Computed values

tetragonal Ti4CuGa (#97) by PET-OMat-S (machine-learned potential) (remark: without LO-TO splitting) -> highest phonon wavenumber at q = 0 (without LO–TO splitting) 330 cm-1
rhombohedral Na3AuSe2 (#167) by GGA-PBEsol (remark: without LO-TO splitting) -> highest phonon wavenumber at q = 0 (without LO–TO splitting) 248 cm-1
B20 CoSi (P213), +1.5% uniaxial strain along [111] by r²SCAN (remark: without LO-TO splitting) -> highest phonon wavenumber at q = 0 (without LO–TO splitting) 440 cm-1 [measured: unstrained CoSi (B20 cubic, P213): highest zone-centre phonon = 423.4 cm⁻¹ (single crystal, 40 K, inelastic neutron scattering)]
NaBa2SbO (P4/mmm) by GGA-PBEsol (remark: without LO-TO splitting) -> highest phonon wavenumber at q = 0 (without LO–TO splitting) 237 cm-1
ZnGeSb (P-3m1) by HSE06 (remark: without LO-TO splitting) -> highest phonon wavenumber at q = 0 (without LO–TO splitting) 233 cm-1
tetragonal LaGe2NbO8 (#119) by GGA-PBEsol (remark: without LO-TO splitting) -> highest phonon wavenumber at q = 0 (without LO–TO splitting) 859 cm-1
monoclinic FrAgF5 (#12), +2% (010) biaxial strain by PET-MAD-S 1.6 (machine-learned potential) (remark: without LO-TO splitting) -> highest phonon wavenumber at q = 0 (without LO–TO splitting) 605 cm-1
rhombohedral V3Mo2 (#166), under an applied pressure of 6 GPa by PET-OMat-S (machine-learned potential) (remark: without LO-TO splitting) -> highest phonon wavenumber at q = 0 (without LO–TO splitting) 276 cm-1
cubic titanium trialuminide, under uniaxial strain of +0.5% in the [110] direction by GGA-PBEsol (remark: without LO-TO splitting) -> highest phonon wavenumber at q = 0 (without LO–TO splitting) 352 cm-1
B19 TiPt (Pmma), -2% biaxial strain in the (001) plane by HSE06 (remark: without LO-TO splitting) -> highest phonon wavenumber at q = 0 (without LO–TO splitting) 286 cm-1
trigonal CsGaCdBr6 (#149) by HSE06 (remark: without LO-TO splitting) -> highest phonon wavenumber at q = 0 (without LO–TO splitting) 199 cm-1
SrAgSn (P63/mmc) by r2SCAN+SOC (remark: doubtful: it relaxed to a cell whose proportions differ from the given one's by over 8%; without LO-TO splitting) -> highest phonon wavenumber at q = 0 (without LO–TO splitting) 154 cm-1
rhombohedral Ta2Ni3Ir (#166), with the lattice vectors of Ta2CoNi3 by SevenNet-l3i5 (machine-learned potential) (remark: without LO-TO splitting) -> highest phonon wavenumber at q = 0 (without LO–TO splitting) 413 cm-1
kotulskite (palladium monotelluride), under uniaxial strain of -2.25% in the [0001] direction by PET-OMat-S (machine-learned potential) (remark: without LO-TO splitting) -> highest phonon wavenumber at q = 0 (without LO–TO splitting) 194 cm-1
orthorhombic Y2CuAgSn (#38), under an applied pressure of 2 GPa by PET-OMAD-S (machine-learned potential) (remark: without LO-TO splitting) -> highest phonon wavenumber at q = 0 (without LO–TO splitting) 202 cm-1
WPt2 (Immm), -0.75% uniaxial strain along [100] by GGA-PBEsol (remark: without LO-TO splitting) -> highest phonon wavenumber at q = 0 (without LO–TO splitting) 190 cm-1
beta-cristobalite SiO2 (I-42d), +3.6% shear strain between [110] and [001] by GGA-PBEsol (remark: without LO-TO splitting) -> highest phonon wavenumber at q = 0 (without LO–TO splitting) 1111 cm-1 [measured: unstrained SiO2 (P42/mnm): highest zone-centre phonon = 966.2 cm⁻¹ (Raman)]
monoclinic SnGe3O8 (#12) by GGA-PBEsol (remark: without LO-TO splitting) -> highest phonon wavenumber at q = 0 (without LO–TO splitting) 792 cm-1
tetragonal InAl3Sb4 (#121) by r²SCAN (remark: without LO-TO splitting) -> highest phonon wavenumber at q = 0 (without LO–TO splitting) 328 cm-1
orthorhombic ZrSnO4 (#65) by rigid-ion Morse (force field) (remark: without LO-TO splitting) -> highest phonon wavenumber at q = 0 (without LO–TO splitting) 895 cm-1
cubic Au4In7Pd (#215) by PET-OMAD-S (machine-learned potential) (remark: without LO-TO splitting) -> highest phonon wavenumber at q = 0 (without LO–TO splitting) 160 cm-1
orthorhombic Sr2Bi2O7 (#74), -1% (010) biaxial strain by GGA-PBEsol (remark: without LO-TO splitting) -> highest phonon wavenumber at q = 0 (without LO–TO splitting) 670 cm-1
trigonal Mg3STe2 (#164), +1% (10-10) biaxial strain by GGA-PBEsol (remark: without LO-TO splitting) -> highest phonon wavenumber at q = 0 (without LO–TO splitting) 299 cm-1
rhombohedral In3GaSe2S2 (#160), under an applied pressure of 1.5 GPa by r2SCAN+D3(BJ) (remark: without LO-TO splitting) -> highest phonon wavenumber at q = 0 (without LO–TO splitting) 300 cm-1